Simulation summary

Within HSE06, monoclinic strontium calcium gallium arsenide Sr5CaGa4As8 (C2) is found to have a volume of 26.6 Å³/atom.
Within PBEsol, monoclinic scandium indium aluminum nitride Sc2InAlN4 (Pm) ((010) plane strained biaxially by +1.5%) is found to have a volume of 13.5 Å³/atom.
AgAsSnS4 (Imma) was studied in LDA, where its volume equals 21.1 Å³/atom.
Within r2SCAN, tetragonal Cs1 Cu1 K4 O2 S1 (P4/mmm) is found to have a volume of 28.3 Å³/atom.
Within SOGGA, orthorhombic Al1 As2 In4 Sb3 (Imm2) is found to have a volume of 30.5 Å³/atom.
Within HSE06, hexagonal francium scandium sulfide FrScS2 (P63/mmc) is found to have a volume of 26.6 Å³/atom.
tetragonal Al2 C1 O1 (I-42d) was studied in PBEsol, where its volume equals 11.2 Å³/atom.
Within r2SCAN, rhombohedral Ca3 Ge1 S8 Sr3 (R-3m) is found to have a volume of 25.9 Å³/atom.
Within PBEsol, orthorhombic Al3 As1 In1 P2 Sb1 (Amm2) (under 1.5 GPa pressure) is found to have a volume of 23.7 Å³/atom.
TiNbMoCu (F-43m) was studied in PET-MAD-S 1.6 (machine-learned potential), where its volume equals 15.4 Å³/atom.
tetragonal As1 In3 Sb2 (I-4m2) was studied in r2SCAN, where its volume equals 32.9 Å³/atom.
Within HSE03, monoclinic Al3 B1 N2 P2 (Cm) is found to have a volume of 13.1 Å³/atom.
Within HSE06, Sn2Si3C4Ge (I-4m2) is found to have a volume of 14.3 Å³/atom.
η-Ti3N2 (R-3m) (under 10 GPa pressure) was studied in PBEsol, where its volume equals 10.5 Å³/atom.
Within PBEsol, orthorhombic scandium gallium indium nitride ScGa3InN5 (Imm2) is found to have a volume of 10.5 Å³/atom.
Cd4HgS3Te2 (R3m) was studied in HISS, where its volume equals 28.7 Å³/atom.
monoclinic Bi1 In2 Sb1 Te6 (Pm) was studied in LDA, where its volume equals 31.0 Å³/atom.
Within PET-OMAD-S (machine-learned potential), ZrTiTa2Nb4Ge4 (I4mm) is found to have a volume of 17.0 Å³/atom.
Within PBEsol, Al5N4P (Imm2) is found to have a volume of 11.9 Å³/atom.
rhombohedral Cd6 Mg1 Se6 Te1 (R3m) was studied in PET-OMat-S+D3(BJ) (machine-learned potential), where its volume equals 29.2 Å³/atom.
stannite-type Cu2HgSiTe4 was studied in LDA, where its volume equals 26.8 Å³/atom.
Within HSE06+D3(BJ), PdNb2S4Se2 (C2/m) (-1% uniaxial strain along [010]) is found to have a volume of 18.6 Å³/atom.
MgZr2Rh (P4mm) (at 4.5 GPa) was studied in PBEsol, where its volume equals 18.4 Å³/atom.
Within PBEsol, rhombohedral tungsten gallium carbide W2GaC (R3m) is found to have a volume of 12.9 Å³/atom.
hexagonal Cu3Sn intermetallic (P63/mmc) ((11-20) plane strained biaxially by +1.5%) was studied in r2SCAN+rVV10, where its volume equals 14.0 Å³/atom. Experiment gives unstrained Cu3Sn (Cmcm) a volume of 14.28 Å³/atom (293 K, diffraction).
rhombohedral Ba2 S1 Te1 (R-3m) was studied in PBEsol, where its volume equals 36.7 Å³/atom.
monoclinic indium scandium nitride In2Sc3N5 (C2/m) was studied in mBEEF, where its volume equals 12.0 Å³/atom.
monoclinic Ag2 C3 Cu1 N3 S3 (Cm) ((001) plane strained biaxially by +2.4%) was studied in PET-OMAD-S (machine-learned potential), where its volume equals 20.5 Å³/atom.
Within MS-PBEl, rhombohedral scandium gallium zinc oxide ScGaZnO4 (R3m) ((0001) plane strained biaxially by +1.5%) is found to have a volume of 11.8 Å³/atom.
chalcopyrite ZnGeAs2 (I-42d) (+1.2% biaxial strain in the (001) plane) was studied in HSE06, where its volume equals 23.1 Å³/atom. Experiment gives unstrained ZnGeAs2 (I-42d) a volume of 22.40 Å³/atom (diffraction).
Within HSE06+D3, AuS (C2/m) (-2.25% biaxial strain in the (100) plane) is found to have a volume of 22.3 Å³/atom.
orthorhombic AlSn3Cu2 intermetallic (Fmm2) was studied in PBEsol, where its volume equals 18.8 Å³/atom.